Formula & Symmetry & Case & Functional & Remark & Result & experimental value \\
\hline
diaspore (AlO(OH)) & - & - & r²SCAN & - & calculated energy gap 6.6 eV & - \\
WB4 & P6_3/mmc & - & AM05 & - & cell length a 2.930 Å; c-axis length 10.948 Å & - \\
K2SiO3 & P21/c & - & r2SCAN0 & - & calculated direct band gap 6.67 eV & - \\
gamma-CuI & F-43m & - & r2SCAN+D4 & - & formation enthalpy -0.2 eV per atom & formation enthalpy = -67.8 kJ/mol (298.15 K) \\
galena (PbS) & Fm-3m & - & optB86b-vdW & - & single-crystal elastic constant C33 143 GPa; single-crystal elastic constant C44 19.1 GPa; single-crystal elastic constant C66 19.1 GPa & C44 = 24.8 GPa (galena, single crystal, 298 K) \\
TbB4 & P4/mbm & - & HSE06+D3 & - & G (polycrystalline average) 167 GPa; polycrystalline Young's modulus E 391 GPa; Poisson coefficient ν in the isotropic approximation 0.170; single-crystal elastic constant C11 499 GPa; single-crystal elastic constant C12 79.4 GPa; single-crystal elastic constant C13 33.1 GPa & - \\
PbCrO4 & P2_1/c & - & r2SCAN+rVV10 & - & formation enthalpy -1.8 eV per atom & formation enthalpy = -225.2 kcal/mol (single crystal, 298 K) \\
Rb4Ge(P2Se6)2 & Pca21 & - & r2SCAN+D4 & - & formation enthalpy -0.6 eV per atom & - \\
smithsonite (ZnCO3) & R-3c & - & vdW-DF-cx & - & incompressibility 129 GPa & bulk modulus = 124 GPa (compression equation of state) \\
cubic KCoF3 & - & - & HSE06 & without LO-TO splitting & highest phonon wavenumber at q = 0 (without LO–TO splitting) 411 1/cm & highest zone-centre phonon = 422.9 cm⁻¹ (infrared reflectivity fit) \\
ZrAu2 & I4/mmm & - & optB88-vdW & - & mean atomic volume 19 A^3/atom & - \\
GdRh2Si2 & I4/mmm & - & r2SCAN+rVV10 & - & cell length a 4.037 Å; c-axis length 9.993 Å & a = 4.042, c = 9.986 Å (ThCr2Si2-type tetragonal, powder X-ray diffraction) \\
Zn2MoO4(SeO3) & P21 & - & LAK & - & mean atomic volume 14 A^3/atom & volume = 13.87 Å³/atom (293 K, diffraction) \\
kagome FeGe & - & - & r2SCAN+rVV10 & - & μ_spin(Fe) 2.30 Bohr magnetons & ordered moment = 1.6 μB (single crystal, for Fe, 4.2 K, single-crystal neutron diffraction) \\
vacancy-ordered double perovskite Rb2TeBr6 & Fm-3m & - & B3LYP & - & formation enthalpy -1.1 eV per atom & - \\
γ-Si3N4 & Fd-3m & - & rVV10 & - & mean atomic volume 9 A^3/atom & Si3N4 (P63/m): volume = 10.40 Å³/atom (295 K, diffraction) \\
EuSe2 & I4/mcm & - & r2SCANh & in its own antiferromagnetic order & magnetic moment per atom 0.0 Bohr magnetons per atom & saturation moment per atom = 2.333 μB (tetragonal, single crystal, in a saturating field, 2 K, isothermal magnetisation) \\
Bi2Mo3O12 & P21/c & - & HSE06+D3 & D3 may have made this false; of the electrons alone, at long wavelengths & refractive index 2.17; optical anisotropy Δn 0.128 & - \\
rhombohedral Bi & - & - & GGA-PBE & - & vL 2.22 km s⁻¹; vT 1.17 km s⁻¹; Debye temperature TD 111 K & longitudinal speed of sound = 2.18 km/s (bulk (plate) velocity), transverse speed of sound = 1.1 km/s (293 K, isotropic solid), Debye temperature = 119 K (low-temperature value) \\
Mn7SiO12 & I41/acd & - & GGA-PBEsol & - & calculated energy gap 0.1 eV & - \\
orthorhombic PdS2 & - & - & revTPSS & - & formation enthalpy -0.2 eV per atom & formation enthalpy = -81 kJ/mol, or -0.28 eV/atom (298 K, thermochemical tables) \\
Ba2SmInTe5 & Cmc2_1 & structure from r2SCAN with the rVV10 vdW correction & LAK & 4f levels left out & calculated energy gap 1.2 eV & - \\
HfAu2 & I4/mmm & - & r2SCANh & - & magnetic moment per atom 0.1 Bohr magnetons per atom & - \\
spinel CdCr2S4 & Fd-3m & - & r²SCAN & - & μ_spin(Cr) 2.80 Bohr magnetons & ordered moment = 3 μB (normal cubic spinel, single crystal, for Cr, 2 K, SQUID magnetometry) \\